{"compound": "AgBSe2", "space_group": "I-42d", "method": "DFT-PBEsol", "remark": "doubtful", "m_h* (harmonic average over directions) [m0]": 0.324}
{"compound": "CuMnO2", "space_group": "P-1", "system": "+2% uniaxial strain along [100], other dimensions held", "lab value": "unstrained CuMnO2 (triclinic, magnetically ordered, P-1): ordered moment = 3.05 μB (powder, for Mn, earlier neutron diffraction)", "method": "hybrid DFT (HSE06)", "max. atomic spin moment m_s [μ_B]": 3.786, "tension-positive uniaxial stress [GPa]": 5.597}
{"compound": "In3Ga4NAs6", "space_group": "Cm", "method": "DFT-PBEsol", "atomic volume [Å³ per atom]": 22.9}
{"compound": "GeSi4C2", "space_group": "R3m", "method": "PET-OMAD-S (machine-learned potential)", "lowest zone-center optical phonon frequency (negative if imaginary) [cm-1]": 64.79}
{"compound": "Mo3VSe8", "space_group": "P-6m2", "method": "rev-vdW-DF2", "atomic volume [Å³ per atom]": 20.4}
{"compound": "Al2PAs", "space_group": "Pmn21", "system": "uniaxial strain ε = +1.2% along [010]", "method": "mBJ", "m_h* (harmonic average over directions) [m0]": 0.451}
{"compound": "TiCo8", "space_group": "I4/mmm", "system": "uniaxial strain ε = -0.8% along [001]", "method": "PET-OMat-S (machine-learned potential)", "atomic volume [Å³ per atom]": 11.3}
{"compound": "Hf3Ga2", "space_group": "P4/mbm", "system": "under biaxial strain of +2% in the (001) plane", "method": "hybrid DFT (HSE06)", "electronic density of states near the Fermi level (within about 0.2 eV) [states/eV per atom]": 0.748, "mean in-plane stress (negative in compression) [GPa]": 0.511}
{"compound": "Pb3SeTe2", "space_group": "P-3m1", "method": "rev-vdW-DF2", "compression modulus [GPa]": 44}
{"compound": "Sc4C3", "space_group": "I-43d", "system": "+1% biaxial strain in the (001) plane", "method": "PET-OMat-S+D3(BJ) (machine-learned potential)", "strain energy E_s [meV atom⁻¹]": 1.481, "mean in-plane stress (negative in compression) [GPa]": 1.572}
{"compound": "IrPt2Si4", "space_group": "C2/m", "system": "on the lattice of IrPt2Ge4", "method": "DFT (r2SCAN)", "electronic density of states near the Fermi level (within about 0.2 eV) [states/eV per atom]": 0.250}
{"compound": "Mo2O2ICl7", "space_group": "P1", "method": "GLLB-SC", "average electron effective mass [m0]": 1.72}